First-principles data

When Fe₂GaB₂ (space group Cmmm) is calculated with DFT (r2SCAN), the maximum local magnetic moment is 1.57 Bohr magnetons, the magnetic polarization J is 0.77 T, the spin polarization ratio at the Fermi energy (absolute value) is 37 % and the energetic preference for ferromagnetism over the lowest-lying alternative ordering is 5.9 meV per magnetic atom.
When TaCoAs (space group Pnma) is calculated with DFT (r2SCAN), the maximum local magnetic moment is 0.80 Bohr magnetons, the magnetic polarization J is 0.22 T, the spin polarization ratio at the Fermi energy (absolute value) is 6 % and the energetic preference for ferromagnetism over the lowest-lying alternative ordering is 15 meV per magnetic atom.
When Ni₃RhTe₈ (space group R3̄) is calculated with DFT (r2SCAN) (remark: the magnetic order is undecided), the maximum local magnetic moment is 0.81 Bohr magnetons, the magnetic polarization J is 0.04 T, the spin polarization ratio at the Fermi energy (absolute value) is 50 % and the energetic preference for ferromagnetism over the lowest-lying alternative ordering is -38 meV per magnetic atom.
We ran r²SCANh on NaCaMg₄Cr₄Si₅O₂₀(AsO₄) (space group I4̄c2) and found that its maximum local magnetic moment is 2.42 Bohr magnetons, its magnetic polarization J is 0.00 T and its energetic preference for ferromagnetism over the lowest-lying alternative ordering is -1 meV per magnetic atom.
When AgHf₃Ti₈S₁₆ (space group P3̄m1) is calculated with DFT (r2SCAN) (remark: the magnetic order is undecided), the maximum local magnetic moment is 0.73 Bohr magnetons, the magnetic polarization J is 0.00 T, the spin polarization ratio at the Fermi energy (absolute value) is 0.00 % and the energetic preference for ferromagnetism over the lowest-lying alternative ordering is -1 meV per magnetic atom.
When CoZn₃ (space group I4/mmm) is calculated with r²SCAN+rVV10, the maximum local magnetic moment is 1.27 Bohr magnetons, the magnetic polarization J is 0.24 T, the spin polarization ratio at the Fermi energy (absolute value) is 58 % and the energetic preference for ferromagnetism over the lowest-lying alternative ordering is 11 meV per magnetic atom.
We ran DFT (r2SCAN) on Hf3TiO6 (space group Cmm2) and found that its maximum local magnetic moment is 0.55 Bohr magnetons, its magnetic polarization J is 0.00 T, its spin polarization ratio at the Fermi energy (absolute value) is 0.00 % and its energetic preference for ferromagnetism over the lowest-lying alternative ordering is -30.8 meV per magnetic atom.
When SrLaMgFeO5 (space group P4mm) is calculated with hybrid DFT (HSE06), the maximum local magnetic moment is 3.75 Bohr magnetons, the magnetic polarization J is 0.00 T and the energetic preference for ferromagnetism over the lowest-lying alternative ordering is -165 meV per magnetic atom.
When Gd3SiO5N (space group Cmc21) is calculated with DFT (r2SCAN), the maximum local magnetic moment is 6.85 Bohr magnetons, the magnetic polarization J is 0.00 T and the energetic preference for ferromagnetism over the lowest-lying alternative ordering is -4 meV per magnetic atom.
We ran r²SCAN+U+rVV10 on nickel(II) perrhenate (NiRe₂O₈) (space group P3̄m1) (remark: the magnetic order is undecided) and found that its maximum local magnetic moment is 1.73 Bohr magnetons, its magnetic polarization J is 0.14 T and its energetic preference for ferromagnetism over the lowest-lying alternative ordering is 0.0 meV per magnetic atom.
When ScZrCo2Si2 (space group Pmc21) is calculated with DFT (r2SCAN), the maximum local magnetic moment is 1.02 Bohr magnetons, the magnetic polarization J is 0.00 T, the spin polarization ratio at the Fermi energy (absolute value) is 0.00 % and the energetic preference for ferromagnetism over the lowest-lying alternative ordering is -35 meV per magnetic atom.
We ran DFT (r2SCAN) on AgZnF4 (space group Pc) and found that its maximum local magnetic moment is 0.51 Bohr magnetons, its magnetic polarization J is 0.00 T and its energetic preference for ferromagnetism over the lowest-lying alternative ordering is -28 meV per magnetic atom.
We ran DFT (r2SCAN) on Ni₂₄Ru₃OsZn₄ (space group Pm3̄m) and found that its maximum local magnetic moment is 1.46 Bohr magnetons, its magnetic polarization J is 0.66 T, its spin polarization ratio at the Fermi energy (absolute value) is 46 % and its energetic preference for ferromagnetism over the lowest-lying alternative ordering is 18 meV per magnetic atom.
When Mn₂RuSn (space group I4̄m2) is calculated with DFT (r2SCAN), the maximum local magnetic moment is 3.80 Bohr magnetons, the magnetic polarization J is 0.00 T, the spin polarization ratio at the Fermi energy (absolute value) is 76 % and the energetic preference for ferromagnetism over the lowest-lying alternative ordering is -162 meV per magnetic atom.
When TaVO₄ (space group I4₁md) is calculated with r²SCAN+U, the maximum local magnetic moment is 1.54 Bohr magnetons, the magnetic polarization J is 0.35 T and the energetic preference for ferromagnetism over the lowest-lying alternative ordering is 6 meV per magnetic atom.
When GdPaO₄ (space group I4₁/amd) is calculated with hybrid DFT (HSE06) (remark: the magnetic order is undecided), the maximum local magnetic moment is 6.89 Bohr magnetons, the magnetic polarization J is 0.00 T and the energetic preference for ferromagnetism over the lowest-lying alternative ordering is -1 meV per magnetic atom.
When Ba₃CrO₅ (space group I4/mcm) is calculated with r²SCAN+U, the maximum local magnetic moment is 1.49 Bohr magnetons, the magnetic polarization J is 0.00 T and the energetic preference for ferromagnetism over the lowest-lying alternative ordering is -1 meV per magnetic atom.
When Ca2Rh2Hg (space group Immm) is calculated with DFT (r2SCAN) (remark: the magnetic order is undecided), the maximum local magnetic moment is 0.15 Bohr magnetons, the magnetic polarization J is 0.03 T, the spin polarization ratio at the Fermi energy (absolute value) is 8 % and the energetic preference for ferromagnetism over the lowest-lying alternative ordering is 0.0 meV per magnetic atom.
When Ag3SiO4 (space group R3c) is calculated with hybrid DFT (HSE06), the maximum local magnetic moment is 0.16 Bohr magnetons and the magnetic polarization J is 0.11 T.
When ScMn₂Co₂Ni₂SnSb₂ (space group I4̄m2) is calculated with DFT (r2SCAN) (remark: the magnetic order is undecided), the maximum local magnetic moment is 3.70 Bohr magnetons, the magnetic polarization J is 0.00 T, the spin polarization ratio at the Fermi energy (absolute value) is 0.00 % and the energetic preference for ferromagnetism over the lowest-lying alternative ordering is 0.0 meV per magnetic atom.
When Ca₈Ge₁₅MoO₄₀ (space group Pm) is calculated with r²SCANh (remark: the magnetic order is undecided), the maximum local magnetic moment is 0.96 Bohr magnetons and the magnetic polarization J is 0.03 T.
When GdGe39AsSe32S7 (space group P1) is calculated with DFT (r2SCAN) (remark: the magnetic order is undecided), the maximum local magnetic moment is 6.98 Bohr magnetons.
We ran r²SCAN+U on Fe₂GaV₃O₁₂ (space group Cmcm) and found that its maximum local magnetic moment is 4.00 Bohr magnetons, its magnetic polarization J is 0.00 T and its energetic preference for ferromagnetism over the lowest-lying alternative ordering is -15 meV per magnetic atom.
When Li₂CoN (space group P6/mmm) is calculated with DFT (r2SCAN), the maximum local magnetic moment is 1.44 Bohr magnetons, the magnetic polarization J is 0.00 T and the energetic preference for ferromagnetism over the lowest-lying alternative ordering is -394 meV per magnetic atom.
We ran DFT (r2SCAN) on Ba₃LaRu₂Ta₂O₁₂ (space group P4̄m2) and found that its maximum local magnetic moment is 0.32 Bohr magnetons, its magnetic polarization J is 0.04 T, its spin polarization ratio at the Fermi energy (absolute value) is 100 % and its energetic preference for ferromagnetism over the lowest-lying alternative ordering is 21.5 meV per magnetic atom.
We ran DFT (r2SCAN) on Mg6Ta10C15 (space group Im-3m) (remark: the magnetic order is undecided) and found that its maximum local magnetic moment is 0.02 Bohr magnetons, its magnetic polarization J is 0.03 T and its spin polarization ratio at the Fermi energy (absolute value) is 5 %.
We ran DFT (r2SCAN) on manganese diantimonide (MnSb₂) (space group I4/mcm) and found that its maximum local magnetic moment is 3.89 Bohr magnetons, its magnetic polarization J is 0.00 T, its spin polarization ratio at the Fermi energy (absolute value) is 0.00 % and its energetic preference for ferromagnetism over the lowest-lying alternative ordering is -63 meV per magnetic atom. Measurements on MnSb2 (Pnnm) find an ordered moment of 2.7 μB (for Mn, 4 K, powder neutron diffraction).
We ran hybrid DFT (HSE06) on rock-salt CoO (space group Fm-3m) and found that its maximum local magnetic moment is 2.61 Bohr magnetons and its magnetic polarization J is 0.00 T. As measured, it has an ordered moment of 3.8 μB (for Co, bulk).
We ran r²SCAN+rVV10 on Sr₃Sc₄Zn₁₀ (space group P6̄m2) (remark: the magnetic order is undecided) and found that its maximum local magnetic moment is 0.05 Bohr magnetons, its magnetic polarization J is 0.02 T and its spin polarization ratio at the Fermi energy (absolute value) is 7 %.
When BaLa₃Sb₃ (space group R3c) is calculated with DFT (r2SCAN) (remark: the magnetic order is undecided), the maximum local magnetic moment is 0.14 Bohr magnetons, the magnetic polarization J is 0.05 T, the spin polarization ratio at the Fermi energy (absolute value) is 1 % and the energetic preference for ferromagnetism over the lowest-lying alternative ordering is 1 meV per magnetic atom.
We ran hybrid DFT (HSE06) on CaBiNiSbO₆ (space group Pc) and found that its maximum local magnetic moment is 1.73 Bohr magnetons, its magnetic polarization J is 0.00 T and its energetic preference for ferromagnetism over the lowest-lying alternative ordering is -4 meV per magnetic atom.
We ran DFT (r2SCAN) on HoSc₃Se (space group Pbcm) (remark: 4f moments left out; the magnetic order is undecided) and found that its maximum local magnetic moment is 0.46 Bohr magnetons, its magnetic polarization J is 0.00 T, its spin polarization ratio at the Fermi energy (absolute value) is 0.00 % and its energetic preference for ferromagnetism over the lowest-lying alternative ordering is 0.0 meV per magnetic atom.